According to r2SCAN meta-GGA, B6 Sc1 Ti3 (space group No. 38) (spin-orbit: if heavy) has a 300 K resistivity of 8-nm-wide square nanowires from r2SCAN, corrected for spin-orbit interaction where applicable of 18.2 uOhm cm. At the r2SCAN meta-GGA level, HoBO3 (space group R-3c) shows a cell volume per atom of 11.7 Å3/atom. According to r²SCAN with the coupling to phonons, α-Ti₂Be₁₇ (spin-orbit: if heavy) has a r2SCAN electronic specific heat coefficient γ, including any spin-orbit correction of 10.60 mJ/(mol K²). In experiments on WS2 (P63/mmc), the size of the birefringence is 1.31 (roughly, optically negative, for light of 1,550 nm, by spectroscopic ellipsometry, on exfoliated multilayer flakes). In experiments on WS2 (layered, uniaxial, P63/mmc), the refractive index is 2.44 (at 1550 nm, along c, spectroscopic ellipsometry). According to r²SCAN with independent particles and HSE06's gap, at long wavelengths, tungsten disulfide (space group No. 190) has an independent-particle birefringence Δn in the long-wavelength limit of 0.635 and an index of refraction n(λ → ∞) at the independent-particle level of 3.27. At the r²SCAN+rVV10 level, F10 Ga4 O2 (space group No. 12) shows a heat of formation of -2.52 eV atom⁻¹. According to r²SCAN+rVV10, HgZnAsBr (space group Pna21) has a cell volume per atom of 29.2 Å3/atom. According to r2SCAN meta-GGA, Cr2S3 (space group R-3c) (temperature: 300) has a Γ_4ph/Γ_total of heat-carrying phonons at 300 K (r2SCAN, BTE) of 3.4 % and a Λ at κ_cum/κL = 0.5 (r2SCAN phonon BTE, 300 K) of 78.1 nm. At the G₀W₀@r²SCAN, with r²SCAN's spin-orbit correction level, magnesium indium telluride (space group No. 82) (wavelength: 430, thickness: 400, diameter: 20, bias: 0.8, gap: G0W0, bands: semilocal) shows a calculated photodiode band gap of 2.10 eV.